Computed values

We ran r2SCAN on In3GaN4 (Pm) (+2% uniaxial strain along [010]) and found that its longest center-to-vertex distance in the Ga coordination polyhedron is 2.052 Å and its average strain perpendicular to the loading direction is -0.592 %. We ran MACE-MPA-0 (machine-learned potential) on hexagonal NiAlCo₂ (P-6m2) and found that its ΔHf is -0.07 eV atom⁻¹. When MnO (R-3m) is calculated with PBE, the net magnetization is 0.00 μ_B/atom. We ran PET-OMat-S (machine-learned potential) on NiCu2Al (P2/m) (-1% biaxial strain in the (001) plane) and found that its atomic volume is 11.9 Å³/atom. When orthorhombic Ti₃SrBa₂O₉ (Cmmm) is calculated with vdW-DF-C09, the calculated minimum vertical band gap is 1.940 eV. When orthorhombic PdCoGeSi (Pmn2₁) is calculated with MACE-MPA-0 (machine-learned potential), the lowest zone-center optical phonon frequency (negative if imaginary) is 89.72 cm^-1. We ran PBEsol on hexagonal Sn₂V (P6₄22) (uniaxially strained by +2.4% along [0001]) and found that its net magnetization is 0.22 μ_B/atom. We ran r2SCAN on orthorhombic HfP₂S₆ (Fdd2) ((001) plane strained biaxially by +1%) and found that its longest center-to-vertex distance in the S coordination polyhedron is 2.032 Å and its ε⊥ (normal to the (001) plane) is -0.378 %. When unstrained ZnTe (F-43m) is measured, the density is 5.72 g/cm³. We ran PBE on ZnTe ((001) plane strained biaxially by +1.2%) and found that its mass per unit volume is 5.371 g/cm^3, its mean nearest-neighbour (NN) spacing is 2.686 Å, its smallest first-neighbour distance of tellurium is 2.686 Å, its longest center-to-vertex distance in the Te coordination polyhedron is 2.686 Å and its ε⊥ (normal to the (001) plane) is -1.290 %. When rhombohedral AlYN₂ (R-3m) is calculated with LDA, the bulk elastic modulus is 204 GPa. Experiment gives ZnSiO3 (C2/c) a volume of 11.05 Å³/atom (diffraction). When orthorhombic ZnSiO₃ (Pmn2₁) is calculated with r2SCAN, the atomic volume is 13.1 Å³/atom. We ran r2SCAN+D3(BJ) on orthorhombic BeBrCl (Ima2) (+2% strain along [001], no Poisson relaxation) and found that its strain-induced change in total energy is 0.173 meV per atom and its axial stress under uniaxial loading (tensile positive) is 0.263 GPa. When trigonal Al₆PAs₅ (P3m1) is calculated with PET-OMAD-S (machine-learned potential), the atomic volume is 22.5 Å³/atom. We ran PET-MAD-S 1.6 (machine-learned potential) on Ba3WS6 (Fm-3m) and found that its atomic volume is 28.9 Å³/atom. Experiment gives unstrained ZrO2 (P21/c) a volume of 11.70 Å³/atom (diffraction). We ran r2SCAN on anatase-type ZrO2 (I41/amd) (+3% uniaxial strain along [001]) and found that its atomic volume is 14.5 Å³/atom. When orthorhombic In₂Sc₂YN₅ (Imm2) ((001) plane strained biaxially by +2%) is calculated with PBEsol, the electron effective mass is 0.28 mₑ. As measured, unstrained MgSiO3 (enstatite, Pbca) has a band gap of 8.8 eV (300 K, normal-incidence specular reflectance). We ran HSE06@PBE on rhombohedral MgSiO₃ (R32) (uniaxially strained by -2.4% along [1-100]) and found that its calculated energy gap is 6.90 eV. As measured, InSb (F-43m) has a shear modulus of 22.1 GPa (isotropic average of measured elastic constants), a Young's modulus of 61.9 GPa (zincblende, isotropic polycrystal average), a C11 of 66.69 GPa (zincblende), a C12 of 36.5 GPa (single crystal, 298 K, adiabatic), a C44 of 30.2 GPa (cubic, single crystal, 298 K) and a Poisson's ratio of 0.27 (sphalerite). When zinc-blende InSb (F-43m) is calculated with r2SCAN, the Hill shear modulus is 22.15 GPa, the VRH Young's modulus is 56.59 GPa, the elastic stiffness c11 is 62.14 GPa, the elastic stiffness c12 is 32.43 GPa, the elastic stiffness c44 is 28.96 GPa and the Hill-averaged Poisson ratio is 0.277. When La2NiZnO6 (R-3) (+1.5% uniaxial strain along [0001]) is calculated with PBEsol, the unit-cell parameter a is 5.471 Å, the c lattice constant is 13.21 Å, the mass per unit volume is 7.242 g/cm^3, the mean nearest-neighbour (NN) spacing is 2.000 Å, the smallest first-neighbour distance of nickel is 1.879 Å and the longest center-to-vertex distance in the Ni coordination polyhedron is 1.879 Å. When Ruddlesden-Popper SnSr₂O₄ (I4/mmm) is calculated with rigid-ion Morse (force field), the atomic volume is 15.0 Å³/atom. We ran PBE on monoclinic ordered Sn₀.₀₆₂₅Si₀.₄₃₇₅Ge₀.₅ (Cm) and found that its direction-averaged hole mass mh (harmonic mean) is 0.115 mₑ. When Hf2SnGeO8 (Cmmm) (-0.5% biaxial strain in the (001) plane) is calculated with PBE, the calculated minimum vertical band gap is 1.861 eV. We ran PET-OMAD-S+D3(BJ) (machine-learned potential) on tetragonal PbHfBa₂O₆ (P4/mmm) (uniaxially strained by -1.2% along [001]) and found that its strain-induced change in total energy is 1.688 meV per atom and its axial stress under uniaxial loading (tensile positive) is -3.139 GPa. Measurements on TiO2 (P42/mnm) find a volume of 10.39 Å³/atom (diffraction). When TiO2 (P6222) is calculated with MACE-MPA-0 (machine-learned potential), the atomic volume is 20.2 Å³/atom. When trigonal ZrCdCSe (P3m1) is calculated with r2SCAN, the atomic volume is 22.9 Å³/atom. We ran PBE on monoclinic SrEuO₂ (Pm) and found that its net magnetization is 1.75 μ_B/atom. When Sn3Ge3N8 (R-3m) (+2.25% biaxial strain in the (0001) plane, other dimensions held) is calculated with PBEsol, the mean nearest-neighbour (NN) spacing is 2.069 Å, the smallest first-neighbour distance of germanium is 2.047 Å and the longest center-to-vertex distance in the Ge coordination polyhedron is 2.093 Å. When AgAu2Sn (Pmm2) is calculated with r2SCAN (remark: doubtful: the k-mesh, or the interpolation on it, may be too coarse), the b lattice parameter is 5.895 Å and the smallest first-neighbour distance of silver is 2.926 Å. When trigonal TaHfVC₃ (P-3m1) (uniaxially strained by -0.8% along [0001]) is calculated with rVV10, the average DOS within approximately ±0.4 eV of the Fermi level is 0.340 states/eV per atom. We ran LDA on tetragonal Au₂BaSe₂ (I4/mmm) (remark: without LO-TO splitting) and found that its highest optical phonon frequency at Γ is 164 cm^-1. We ran GFN1-xTB (tight binding) on rhombohedral MgPb₃Se₄ (R-3m) and found that its atomic volume is 24.5 Å³/atom. We ran PW91 on orthorhombic ordered Ga₀.₅Al₀.₅P₀.₅Sb₀.₅ (Pmm2) (remark: without LO-TO splitting) and found that its highest optical phonon frequency at Γ is 383 cm^-1.